How well do first-principles methods describe Zr2Co2In (P4/mbm)?

### Lattice constant c
| source | value | notes |
|---|---|---|
| experiment | 3.316 Å | powder, X-ray diffraction |
| DFT (PBEsol) | 3.261 Å | calculated |
| DFT (PBE) | 3.292 Å | calculated |

### Lattice constant a
| source | value | notes |
|---|---|---|
| experiment | 7.205 Å | powder, X-ray diffraction |
| DFT (PBEsol) | 7.094 Å | calculated |
| DFT (PBE) | 7.207 Å | calculated |